1. trigonal ordered Hg0.5Zn0.5Te(11-20) surface (#156), thickness t = 8.9 Å: DFT-PBEsol electron affinity 3.92 eV
2. cubic ordered Zr0.75Ti0.25C (#221), neutral vacancy on the Zr sublattice (VZr), 32-atom supercell, elemental reference states: SevenNet-0 (machine-learned potential) defect formation enthalpy ΔHf 8.34 eV
3. monoclinic ordered PtGe0.5Si0.5(010) surface (#11), thickness t = 7.4 Å: rSCAN mean density of states in a window of roughly ±0.2 eV centred on EF 0.388 states/eV per atom
4. tetragonal PbCaZrTiO6 (#82): SevenNet-l3i5+D3(BJ) (machine-learned potential) cell volume per atom 12.7 A^3/atom
5. CuS2 (Pa-3), neutral Cu vacancy, 24-atom cell: DFT-PBE mean radial displacement of the defect's first coordination shell (positive outward) 0.090 Å, maximum host-atom displacement Δr_max 0.108 Å
6. tetrataenite (NiFe): DFT (LDA) magnetic moment 1.52 μ_B/atom; vs experiment: Fe0.5Ni0.5 (alloy, Fm-3m): saturation moment per atom 1.69 μB (experimental value quoted from Swartzendruber et al.)
7. monoclinic ordered TiSi0.5Ge1.5(100) surface (#5), thickness t = 4.3 Å: PW91 mean density of states in a window of roughly ±0.2 eV centred on EF 0.791 states/eV per atom
8. monoclinic Ta2O5(001) surface (#12), thickness t = 3.4 Å: HSE06@PBE computed minimum direct energy gap 2.871 eV; vs experiment: bulk Ta2O5 (Amm2): band gap 4.0 eV (powder, diffuse reflectance)
9. stannite Cu2HgSiTe4 (I-42m), B substituting for Si, 1 in 4: AM05 (remark: doubtful: it includes the strain energy of another functional's geometry) ΔE_sub 1.02 eV
10. orthorhombic ordered Hf0.5Zr0.5N(001) surface (#59), thickness t = 11.0 Å: DFT-PBE mean NN distance 2.249 Å, slab thickness d between the centres of the outermost atoms 9.652 Å, shortest interatomic distance 2.210 Å
11. hexagonal Mo3CrN4(11-20) surface (#187), thickness t = 7.0 Å: DFT-PBEsol (remark: doubtful) WF 4.32 eV
12. orthorhombic Hf2ZrMoPb2(001) surface (#71), thickness t = 7.6 Å: PET-MAD-S 1.6 (machine-learned potential) γ_surf 0.75 J m⁻²
13. monoclinic NiAl2In (#10): PET-OMat-S (machine-learned potential) Hill shear modulus 35.52 GPa, Young's modulus E in the Hill approximation 93.75 GPa, highest Γ-point phonon frequency of the simulation cell 291.9 cm⁻¹, E_mix (ref. NiAl3 and NiIn3, both R-3m) 146.0 meV per atom
14. trigonal FeGa2S4, isolated sheet, 1-layer-thick film: MACE-MPA-0 (machine-learned potential) (remark: doubtful: it includes the strain energy of another functional's geometry) heat of formation -0.53 eV atom⁻¹
15. trigonal Cd3S2Se (#156), neutral Cd self-interstitial (Cd_i), 36-atom supercell: DFT-PBE maximum host-atom displacement Δr_max 0.165 Å
16. MnP-type PdSi(100) surface (#62), thickness t = 11.1 Å: DFT-PBEsol WF 4.92 eV
17. monoclinic InGaS3(110) surface (#12), thickness t = 11.0 Å: DFT-PBEsol γ_surf 0.65 J m⁻²
18. monoclinic ordered Hf0.5Ti0.5Si(010) surface (#11), thickness t = 7.4 Å: PET-OMAD-S (machine-learned potential) γ_surf 2.07 J m⁻²
19. trigonal HfPtSe2Te2 (#156), neutral vacancy on the Pt sublattice (VPt), 24-atom supercell: r2SCAN+D3(BJ) mean radial displacement of the defect's first coordination shell (positive outward) -0.181 Å, maximum host-atom displacement Δr_max 0.375 Å
20. ZrTi2N3 (I4/mmm): r2SCAN+D3(BJ) mean density of states in a window of roughly ±0.4 eV centred on EF 0.390 states/eV per atom
21. cubic HgTe(110) surface (#216), thickness t = 6.9 Å: DFT (r2SCAN) electron affinity 4.08 eV; vs experiment: HgTe (F-43m): electron affinity 5.5 eV
22. HfWN2 (P-6m2): PET-OMat-S (machine-learned potential) second-order elastic constant C44 171.3 GPa, isotropic Poisson ratio (VRH) 0.243, polycrystalline longitudinal sound velocity 6.168 km/s, transverse elastic wave velocity in the polycrystal 3.594 km/s, Debye temperature (elastic) 533.4 K
23. cubic ordered Al0.75Ga0.25N (#221): DFT (LDA) computed largest spacing between adjacent energy levels near the Fermi level 1.657 eV, computed E_LUMO − E_HOMO 1.657 eV; vs experiment: Al0.75Ga0.25N (alloy, wurtzite, P63mc): band gap 5.25 eV (film, 300 K, deep-UV photoluminescence)
24. Sc3Al2N5 (C2/m), (100) surface, 13.9 Å film: DFT (r2SCAN) γ_surf 2.00 J m⁻²